{"compound": "Ni2 Pd9 Te1", "space_group": "P4/mmm", "method": "HSE06 hybrid DFT", "total magnetic moment per atom [μ_B/atom]": 0.42}
{"compound": "Cs1 Sb1 V1", "space_group": "P4/nmm", "method": "DFT (PBEsol)", "total magnetic moment per atom [μ_B/atom]": 0.00}
{"compound": "SrCrF4", "space_group": "I4/mcm", "system": "spins alternating (101) planes", "method": "LAK", "total magnetic moment per atom [μ_B/atom]": 0.00}
{"compound": "Cu2 Mn1 S3 Se1 Si1", "space_group": "Cm", "system": "at a pressure of 5 GPa", "method": "DFT-LDA", "total magnetic moment per atom [μ_B/atom]": 0.62}
{"compound": "Cr1 Pt9 Ti2", "space_group": "P4/mmm", "system": "-2% (110) biaxial strain", "method": "DFT (PBEsol)", "total magnetic moment per atom [μ_B/atom]": 0.27}
{"compound": "Ga1 Ge1 Mn6", "space_group": "P-6m2", "method": "DFT (PBEsol)", "total magnetic moment per atom [μ_B/atom]": 0.93}
{"compound": "Hf2 O7 Ti2", "space_group": "C2/m", "system": "in the unit cell of Lu2Hf2O7", "method": "r2SCAN meta-GGA", "total magnetic moment per atom [μ_B/atom]": 0.18}
{"compound": "Cr1 Fe4 V5", "space_group": "P4/mmm", "method": "rVV10", "remark": "doubtful", "total magnetic moment per atom [μ_B/atom]": 0.23}
{"compound": "Ni1 Pd2 Rh7", "space_group": "C2", "system": "+1.6% (001) biaxial strain", "method": "r2SCAN meta-GGA", "total magnetic moment per atom [μ_B/atom]": 0.34}
{"compound": "Ba2 Ni1 O6 Re1", "space_group": "Fm-3m", "system": "in the unit cell of Ba2UNiO6", "measured": "unstrained Ba2 Ni1 O6 Re1 (Fm-3m): saturation moment per atom = 0.1 μB", "method": "DFT (PBEsol)", "total magnetic moment per atom [μ_B/atom]": 0.17}
{"compound": "Ag4Co", "space_group": "Ibam", "system": "+1.5% uniaxial strain along [100], other dimensions held", "method": "MS1", "total magnetic moment per atom [μ_B/atom]": 0.39}
{"compound": "Al1 Co3 Ge2 Ti2 W1", "space_group": "Pm", "method": "r2SCAN meta-GGA", "total magnetic moment per atom [μ_B/atom]": 0.20}